Simulation summary

NbFeNiO4F2 [Pm] | r2SCAN+U | largest site-resolved magnetic moment: 3.93 μB | net magnetization: 0.00 T | E(lowest non-FM order) − E(FM): -36 meV per magnetic atom
Ga5CdO8 [F-43m] | DFT (r2SCAN) | density: 6.26 g cm⁻³ | ΔE vs. competing phases: 127 meV/atom | E_coh per atom: 4.54 eV per atom | density of states at the Fermi energy: 0.09 per eV per atom
SmOCl [P4/nmm] | hybrid DFT (HSE06) (remark: 4f levels left out) | theoretical VBM–CBM gap: 6.20 eV; vs observed: optical gap 4.74 eV (tetragonal layered, DyOCl-type, powder, diffuse reflectance spectroscopy)
Pt3Hf2 [I4/mmm] | r2SCAN+rVV10 | bulk modulus: 209 GPa
Li13Ag3 [Amm2] | DFT (r2SCAN) | V/N: 17.8 Å3/atom
Bi6SeO12 [R-3], (11-20)-oriented surface | DFT (r2SCAN) | surface energy σ: 0.27 J/m2
W2LuLiO8 [P2/c], (100)-oriented surface | r2SCAN+rVV10 | surface energy σ: 0.69 J/m2
Ni4Ca3Si4 [Immm] | DFT-PBEsol | heat of formation: -0.60 eV per atom
PtTh6C4 [C2/m] | r2SCAN+rVV10 | bulk modulus: 103 GPa
K2Cu2Te5 [Cmcm] | r2SCAN+rVV10, with independent particles | film extinction coefficient at 248 nm: 1.75 | real part of the film's complex refractive index at 248 nm: 2.36
Ga2ZnTeS3 [P2/m] | r2SCAN+rVV10 | theoretical VBM–CBM gap: 0.82 eV
ThCu2Ba2Te5 [C2/m], (10-1)-oriented surface | r2SCAN+rVV10 | ionization energy: 4.89 eV